Computed values

Experiment gives bulk HfN (Fm-3m) a band gap of 0 eV (a metal, no gap). We ran vdW-DF2 on the (101̄0) surface plane of hafnium mononitride (HfN) (P6₃/mmc) (film 5.5 angstroms in thickness) and found that its computed band-gap energy is 0.00 eV. As measured, Tl (phase not stated) has a mean surface energy of 0.562 J/m² (545 K, in vacuum or argon). When the (0001) surface plane of thallium metal (Tl) (P6₃/mmc) (film 8.3 angstroms in thickness) is calculated with DFT (PBE), the E_surf is 0.28 J/m^2. When ordered Sn₀.₅Ge₀.₅Te(112̄0) surface (C2/m) (film 8.6 angstroms in thickness) is calculated with hybrid DFT (HSE06), the computed E_g^dir is 0.801 eV. When V_Sn⁰ (site 2 of 2) in HfSn₃O₈ (C222) (simulation box of 36 atoms) is calculated with DFT (PBEsol), the net spin magnetisation per cell is 4 Bohr magnetons and the highest spin moment of any atom is 0.566 Bohr magnetons. When L10 FeNi(110) surface (P4/mmm) (film 8.7 angstroms in thickness) is calculated with AM05, the electron work function is 4.21 eV. We ran DFT (PBEsol) on Hf_Ti⁰ in ordered Hf₀.₅Ti₀.₅S₂ (Pc) (24-atom host supercell, chemical potentials taken from the elemental phases) (remark: doubtful: it includes the strain energy of another functional's geometry) and found that its E_form is -1.07 eV. We ran DFT (PBEsol) on ordered Cd₀.₅Zn₀.₅Se (Pmc2₁) and found that its lattice constant a is 4.118 Å, its lattice parameter b is 7.204 Å, its c-axis length is 6.791 Å, its D_calc is 5.535 g cm⁻³, its average nearest-neighbor distance ⟨d_NN⟩ is 2.490 Å and its mean interatomic distance between zinc and its 4 nearest neighbouring atoms is 2.453 Å. We ran DFT (LDA) on a two-dimensional structure of ZrSSe (P3m1) (2-layer stack) and found that its cleavage energy E_cl is 0.26 J/m^2. We ran MACE-MPA-0 (machine-learned potential) on BaSrAg4O4 (I-4m2) and found that its highest Gamma-point phonon wavenumber of the calculated cell is 503.9 cm-1. When NaLiCoAlO4 (Cm) is calculated with DFT (r2SCAN) (remark: doubtful: it includes the strain energy of another functional's geometry), the formation energy per atom is -2.22 eV per atom. When InGa₄AsP₄ (I4̄) is calculated with DFT (PBEsol), the volume is 21.6 Å^3/atom. We ran HSE06@PBE on a (001) thin film of lithium fluoride (LiF) (thickness ≈ 10 Å) and found that its computed band-gap energy is 8.73 eV. When In_Y⁰ in YInN₂ (P4/mmm) (simulation box of 32 atoms) is calculated with DFT (PBE), the avg. 1NN radial relaxation around the defect (+ outward, − inward) is -0.012 Å and the maximum host-atom displacement Δr_max is 0.064 Å. We ran DFT (PBEsol) on V_S⁰ (next to 2 Hf and 1 Nb) in a sheet of HfNbS₄ (supercell of 36 atoms at an in-plane biaxial strain of +1%, chemical potentials of the pure elements) and found that its E_form is 2.36 eV. When Cd_Al (4-fold site) in PtCuAl₄ (R3̄m) (1 of 16 replaced) is calculated with DFT (PBEsol), the substitutional energy is 1.21 eV. We ran HSE06+D3(BJ) on GeAsSe (Pnna) and found that its computed band-gap energy is 2.01 eV.